How well do first-principles methods describe C6H12CaN4O9S2 (P-1)?

### Volume
| source | value | notes |
|---|---|---|
| experiment | 10.04 Å³/atom | 298 K, diffraction |
| r2SCAN+rVV10 | 9.64 Å³/atom | calculated |